Ba₂CdO₃ [Immm] / DFT-PBEsol (remark: without LO-TO splitting) / highest-frequency Γ mode without LO–TO splitting: 377 cm⁻¹
Zr3GaN [Cmcm] / r2SCAN+D3(BJ)-ATM / average DOS within approximately ±0.4 eV of the Fermi level: 0.543 states/eV per atom
Mn₂OSe [I4̄2d], fixed Cd₂OSe cell / DFT (LDA) / computed band gap: 0.00 eV
Ga₂BP₃ [Cmc2₁], +1.5% [010] uniaxial strain / DFT (r2SCAN) (remark: without LO-TO splitting) / highest-frequency Γ mode without LO–TO splitting: 683 cm⁻¹
TaPd [P4/mmm] / DFT (LDA) (remark: without LO-TO splitting) / highest-frequency Γ mode without LO–TO splitting: 186 cm⁻¹
SrCo₃Ga₂ [P6/mmm] / r2SCAN+SOC (remark: doubtful) / magnetization M: 0.52 μ_B/atom
delta′-Ti₂N, -3% (100) biaxial strain, out-of-plane dimension fixed / GFN1-xTB (tight binding) / E(ε) − E(0): 28.95 meV per atom / mean in-plane stress σ_∥ (positive = tensile): -14.13 GPa
K2CdThTe3S [Pm] / DFT (r2SCAN) / electron effective mass m*: 0.58 m_0
BeTe [P4₂/mnm], -2% [110] uniaxial strain / r2SCAN+D4 / total (electronic + ionic) dielectric constant: 7.9
Ti₃Cu [Pm3̄n] / DFT (r2SCAN) (remark: doubtful: the average over energy may be far from the value at the Fermi level itself, and can even change the other way) / average DOS within approximately ±0.2 eV of the Fermi level: 1.137 states/eV per atom
MgN₆ [Fddd] / HSE12s / computed band gap: 5.69 eV
Na4HgP2 [R-3m] / hybrid DFT (HSE06) / computed minimum direct band gap: 1.766 eV
YTl₂BiSeS₃ [Pm] / r2SCAN+rVV10 / formation energy: -1.14 eV atom⁻¹
HfS₂ [P6₃mc] / optB88-vdW (remark: without LO-TO splitting) / highest-frequency Γ mode without LO–TO splitting: 334 cm⁻¹; vs experimental value: HfS2 (P-3m1): highest zone-centre phonon 338 cm⁻¹ (Raman at room temperature)
Ba₂CoAuN [P4/mmm], pressure: 1.5 GPa / hybrid DFT (HSE06) / lowest q = 0 optical phonon frequency ν_opt (minus sign if imaginary): 38.11 cm⁻¹
ZrSe₂S₆ [C2/m] / PBE0+SOC / computed band gap: 1.85 eV